First-principles data

compound & symmetry & experiment & method & average volume per atom [Å3/atom] \\
\hline
CsMnO2 & I4_1/amd & - & r2SCAN+U & 20.0 \\
V5Co2B12 & Immm & - & r2SCAN meta-GGA & 7.7 \\
Na2PdBr5 & P-1 & - & r2SCAN+rVV10 & 27.8 \\
TbCoH3 & Pm-3m & - & GGA-PBE & 8.7 \\
Y2Bi2Te5Se & R-3m & - & r2SCAN+rVV10 & 33.6 \\
neighborite (NaMgF3) & - & volume 11.29 Å³/atom (300 K, diffraction) & r2SCAN0 & 10.9 \\
KBF4 & R3m & KBF4 (Pnma): volume 13.97 Å³/atom (diffraction) & r2SCAN meta-GGA & 14.0 \\
CsHSO4·H2O & P1 & - & r2SCAN+rVV10 & 14.1 \\
Gd2ZnSi2H & P4/mbm & - & r2SCAN meta-GGA & 17.2 \\
ScF3 & P6/mmm & volume 17.69 Å³/atom (305 K, diffraction) & r2SCAN meta-GGA & 17.9 \\
Nb2V4ZnAl & Pmmm & - & r2SCAN meta-GGA & 15.4 \\
AgAl3As2Te2 & P-4m2 & - & r2SCAN meta-GGA & 26.6 \\
ErBr3 & R-3 & - & optB86b-vdW & 33.3 \\
TlSnF3 & Cc & - & r2SCAN+rVV10 & 19.0 \\
GdPd3 & Pm-3m & volume 16.98 Å³/atom (diffraction) & GGA-PBE & 17.9 \\
K2Li4SbAs & Pmm2 & - & r2SCAN meta-GGA & 25.4 \\
Si2H5Cl & Cmc2_1 & - & r2SCAN+D4 & 16.7 \\
B1 ThC & - & - & r2SCAN meta-GGA & 19.3 \\
CuZn(OH)4 & P2_1 & - & r2SCAN+rVV10 & 8.3 \\
NaFeO2 & P6_3mc & NaFeO2 (Pna21): volume 13.60 Å³/atom (diffraction) & r2SCAN+U & 10.7 \\
PbTh2O4F2 & P-3m1 & - & r2SCAN meta-GGA & 15.4 \\
Sr2AgFeO6 & I4/m & - & r2SCAN+U & 12.2 \\
CuScTi2S6 & P-31m & - & r2SCAN+rVV10 & 18.0 \\
SrCaHgIn7 & P4mm & - & r2SCAN meta-GGA & 28.1 \\
Zr2Te3I & P2/m & - & r2SCAN+rVV10 & 31.3 \\
YH3 & P6_3 & YH3 (P-3c1): volume 9.57 Å³/atom (diffraction) & r2SCAN meta-GGA & 9.6 \\
RbFe2F7 & P-62m & - & r2SCAN+U & 46.0 \\
Na2CoGeO4 & Pc & volume 13.38 Å³/atom (diffraction) & GGA-PBE & 13.8 \\
SrCaS2 & R-3m & - & GGA-PBE & 25.5 \\
KLaCu2Sb2 & P-3m1 & - & DFT-LDA & 25.2 \\
Li3Mg2Fe2N4 & C2 & - & r2SCAN+rVV10 & 10.1 \\
NaMgAlO3 & C2/m & - & HSE06 hybrid DFT & 9.3 \\